BLYP gives Ca2Fe2O5 [Pnma] an orientation-averaged shear modulus G of 48.0 GPa, a Young's modulus (isotropic average) of 126 GPa, a polycrystalline Poisson's ratio ν of 0.314, a C11 of 179 GPa, a C12 of 84.7 GPa and a C13 of 76.9 GPa. revPBE predicts that NbPt3 [P2_1/m] has a formation energy from the elements of -0.67 eV/atom. r²SCAN+D4 gives CeRhAs [Pnma] an a of 7.615 Å, a unit-cell parameter b of 4.408 Å and a c of 7.144 Å. In the lab, it shows a = 7.535, b = 4.308, c = 7.365 Å (on the paper's own axes). HSEsol gives Ba4Ge3S9Cl2 [P6_3] a theoretical energy gap of 3.79 eV. Measurements on Ba4Ge3S9Cl2 (P63) find a band gap of 2.91 eV (hexagonal).